Computed values

tetragonal LaOBiS₂ (+1.5% uniaxial strain along [110], other dimensions held) was studied in PBE+D3(BJ) (remark: doubtful), where its hole mass (harmonic mean over directions) equals 1.746 m_e.

chalcopyrite BeSiN2 (I-42d) (+2.4% uniaxial strain along [001]) was studied in DFT-PBE, where its static dielectric constant equals 9.

Within DFT-PBEsol, Zn₂PI (R3m) is found to have a lowest optical phonon at the zone centre (negative if imaginary) of 44.89 cm⁻¹.

Measurements on unstrained Cu5Sr (P6/mmm) find a volume of 16.21 Å³/atom (diffraction). Within AM05, CaCu5-type Cu₅Sr (P6/mmm) (+4.5% biaxial strain in the (0001) plane) is found to have a volume of 16 Å³ per atom.

Within DFT (r2SCAN), a sheet of GeBi2Te4 is found to have a theoretical smallest direct gap of 1.329 eV.

PdCu5Sn2 (Pm) (-1% uniaxial strain along [100]) was studied in LAK, where its theoretical band gap equals 0.0 eV.

Al₄NiAg₃ (R3) was studied in EAM (force field), where its lowest optical phonon at the zone centre (negative if imaginary) equals 35.24 cm⁻¹.

In the lab, KNiF3 (cubic, Pm-3m) at ambient pressure shows an ordered moment of 2.2 μB (for Ni, 4.2 K). Within rSCAN, potassium nickel trifluoride (P4/mmm) (at 1.5 GPa) is found to have a largest spin moment on one atom of 1.760 μB.

AgAsBr₄ (C2/m) was studied in PBE+D3(BJ), where its formation energy equals -0.6 eV per atom.

antiperovskite PbCa₃O (Pm-3m) (at 2 GPa) was studied in DFT-PBEsol, where its lowest optical phonon at the zone centre (negative if imaginary) equals 99.05 cm⁻¹.

Within mBJ, TiHfPb₂O₆ (Fm-3m) (-1% biaxial strain in the (001) plane) is found to have a theoretical band gap of 3.2 eV.

ordered TlCl₀.₅Br₀.₅ (Imma) was studied in DFT-PBEsol, where its hole mass (harmonic mean over directions) equals 0.343 m_e and its energy relative to the R-3m order equals 3.348 meV/atom.

Within PET-OMAD-S (machine-learned potential), Al2NP (P3m1) is found to have a formation energy of -0.7 eV per atom.

In the lab, unstrained PbTiO3 (P4mm) shows a volume of 12.68 Å³/atom (298 K, diffraction). Within SevenNet-0 (machine-learned potential), tetragonal lead titanate (P4mm) (-0.75% uniaxial strain along [001]) is found to have a volume of 14 Å³ per atom.

CdAlTlTe4 (I-4) was studied in SevenNet-l3i5 (machine-learned potential), where its elastic constant C44 equals 14.57 GPa, its Poisson's ratio (Hill average) equals 0.286, its longitudinal speed of sound in a polycrystal equals 2.586 km/s, its transverse speed of sound in a polycrystal equals 1.416 km/s and its elastic Debye temperature equals 142.8 K.

Within PBE+D3(BJ), ReW₃Se₈ (P-6m2) (at 1.5 GPa) is found to have a volume of 19 Å³ per atom.